Simulation summary

CoPSe (cobalt phosphoselenide) [P2_1/c]
functional: DFT-PBEsol
mean atomic volume: 14.4 A^3/atom

Ca2Sc2O5 [P4/mmm]
functional: mBEEF
mean atomic volume: 13.8 A^3/atom

ZrVN2 [P3m1], biaxial ε_∥ = +1%, (0001) plane
functional: MACE-MPA-0 (machine-learned potential)
mean atomic volume: 10.6 A^3/atom

LuInCu2Te4 [P2/m]
functional: DFT-PBEsol
mean atomic volume: 26.3 A^3/atom

Sr2HfNbSe6 [P4/mmm]
functional: MACE-MPA-0 (machine-learned potential)
mean atomic volume: 27.2 A^3/atom

BaCa2Zn2MgCd [R3m]
functional: SG4
mean atomic volume: 29.7 A^3/atom

Ge (germanium) [P4_32_12], biaxial ε_∥ = +0.5%, (001) plane
functional: DFT-PBEsol
mean atomic volume: 20.6 A^3/atom
measured: unstrained Ge (P43212): volume = 20.45 Å³/atom (diffraction)

Ga3AlNP3 [Pmm2]
functional: DFT-PBEsol
mean atomic volume: 17.4 A^3/atom

F (fluorine) [Cmce]
functional: rev-vdW-DF2
mean atomic volume: 14.8 A^3/atom

LiBi4Ta3O14 [C2/c]
functional: r2SCAN+D3(BJ)
mean atomic volume: 13.4 A^3/atom

cubic potassium hexachlororhenate
functional: DFT-r2SCAN
remark: not the ground state
mean atomic volume: 26.5 A^3/atom
measured: volume = 26.64 Å³/atom (diffraction)

CdZn4S2Se3 [R3m], biaxial ε_∥ = -2.4%, (0001) plane
functional: Stillinger-Weber (force field)
mean atomic volume: 21.9 A^3/atom

W2Pd3Pt3 [C222]
functional: HISS
mean atomic volume: 14.7 A^3/atom

Ba2RhPdSn4 [Amm2], at p = 1.5 GPa
functional: BEEF-vdW
mean atomic volume: 27.3 A^3/atom

YTiTaO6 (yttrium titanium tantalate) [P4_2nm]
functional: DFT-PBEsol
mean atomic volume: 12.1 A^3/atom

CsK2Cr3Te6 [C2/m], in the ferromagnetic phase
functional: DFT-PBEsol
mean atomic volume: 29.2 A^3/atom